DFT results

When Ge2Bi2Te5 (space group P1) (P1 order with 44% unlike pairs) is calculated with r2SCAN, the calculated electronic band gap is 0.6 eV.
We ran SevenNet-0 (machine-learned potential) on calcium dihydride (space group Fm-3m) (input structure: Pa-3) and found that its volume is 13 A^3/atom. Measurements on CaH2 (Pnma) find a volume of 12.23 Å³/atom (293 K, diffraction).
When TaCu6Al5 (space group Cmmm) is calculated with r2SCAN+rVV10+SOC, the ΔH_f is -0.1 eV per atom.
When NbVO5 (space group P4/nmm) is calculated with r2SCAN (remark: doubtful), the electron effective mass is 0.98 m₀.
We ran r2SCAN on Lu₂C₃N₆ (space group C2/m) and found that its volume is 12 A^3/atom. When Lu2C3N6 (R32) is measured, the volume is 15.16 Å³/atom (293 K, diffraction).
When CrRhPtPd (space group P4mm) is calculated with PET-OMat-S (machine-learned potential), the volume is 14 A^3/atom.
We ran PBEsol on Cu₂Au₃Ge (space group Cmmm) (at the lattice parameters of Cu₂Au₃Sn) and found that its electronic DOS in a window of about ±0.2 eV centered on the Fermi energy is 0.324 states/eV per atom.
We ran M06-2X on CS₁₄ (space group R-3m) and found that its calculated lowest direct band-gap energy E_dir is 6.117 eV.
When PtCo₃Pd (space group Imm2) is calculated with EAM (force field), the volume is 13 A^3/atom.
We ran PBEsol on W₂Mn₄GeSi (space group P4/mmm) and found that its bulk modulus B_0 is 277 GPa.
We ran PBEsol on Ge₂Sn₂STe₃ (space group Pmmm) and found that its volume is 27 A^3/atom.
We ran HSE06+D3(BJ) on MoW₃Te₈ (space group Cm) and found that its electronic DOS in a window of about ±0.4 eV centered on the Fermi energy is 0.156 states/eV per atom.
When CaSiP₂O₈ (space group C2/c) is calculated with PBEsol, the onset of the high-absorption region (α ≥ 10/μm) is 7.173 eV, the reflectivity R(λ = 589 nm) is 7.557 %, the real refractive index (589 nm) is 1.758, the extinction coefficient κ (λ = 589 nm) is 0.000, the real refractive index (193 nm) is 2.075 and the extinction coefficient κ (λ = 193 nm) is 0.010.
When a sheet of SnS2 (+1% biaxial strain in its plane) is calculated with HSE06@PBE, the calculated lowest direct band-gap energy E_dir is 2.691 eV.
When Ga2Al2B3Sb7 (space group R3m) is calculated with HSE06 (remark: doubtful: it includes the strain energy of another functional's geometry), the ΔH_f is 0.2 eV per atom.
When Mn3FeCo2Ni6 (space group Pmm2) is calculated with MACE-MPA-0 (machine-learned potential), the modulus of rigidity (Hill average) is 98.39 GPa, the E_Hill is 247.3 GPa, the Hill-averaged Poisson ratio is 0.257, the speed of sound (longitudinal, polycrystalline) is 6.016 km/s, the isotropic aggregate V_S is 3.441 km/s and the Debye temperature from elastic wave velocities is 504.3 K.
We ran rev-vdW-DF2 on Zr₂V₂PtSe₁₀ (space group P3m1) and found that its total magnetic moment per atom is 0.1 μ_B/atom.
When CdRhCl₆ (space group R-3) is calculated with r2SCAN, the a-axis lattice constant is 6.122 angstrom, the c-axis length is 16.61 angstrom, the density is 3.954 g/cc and the average distance from each atom to its closest neighbor is 2.366 angstrom.
We ran LDA on PbZrP2O8 (space group C2/m) (on the lattice of BaZrP2O8) (remark: doubtful) and found that its directionally averaged hole effective mass (harmonic mean) is 2.801 m₀.
We ran HSE06+D3 on C₇H₈Cl₂O₄ (space group C2) (under an applied pressure of 8 GPa) and found that its largest Cl–ligand distance in the first coordination shell is 1.726 angstrom and its ΔV/V_0 is -24.61 %.
When C₉H₄Cl₃IO (space group P-1) (under an applied pressure of 1.5 GPa) is calculated with LDA, the directionally averaged hole effective mass (harmonic mean) is 2.265 m₀.
We ran PBEsol on Cd₂SnZn₂Te₅ (space group P1) (37% unlike-species pairs, Cm ordering) (remark: doubtful: the cells may differ in a second way, such as a distortion that only some of them made, so their differences needn't come from the stated change) and found that its calculated electronic band gap is 0.9 eV.
We ran r2SCAN+D3(BJ) on BiIn₂TiTe₆ (space group Cm) and found that its electronic DOS in a window of about ±0.2 eV centered on the Fermi energy is 0.460 states/eV per atom.
We ran LDA on CsHTe (space group P21/m) (at 1 GPa) and found that its calculated electronic band gap is 1.4 eV.